First-principles data

According to MACE-MPA-0 (machine-learned potential), the (100) surface of CoPdSi2 (P21) (9.3 Å film) has a surface energy γ of 1.1 J m⁻². At the PBEsol level, a (100) slab of Au3In (Pmmn) (thickness t = 7.1 Å) shows a nearest-neighbor distance averaged over all atoms of 2.905 angstrom, a slab thickness between the outermost nuclei of 5.048 angstrom and a shortest interatomic contact of 2.871 angstrom. According to PBE+D3(BJ), a sheet of AlGaCl6 (C2) (2 layers) has an ionization potential (IP) of 7.8 eV. According to PBEsol, ilmenite NiTiO3 (R-3) (remark: not the ground state) has a lattice constant a of 5.003 angstrom and a c of 13.55 angstrom. In the lab, it shows a = 5.037, c = 13.803 Å (diffraction).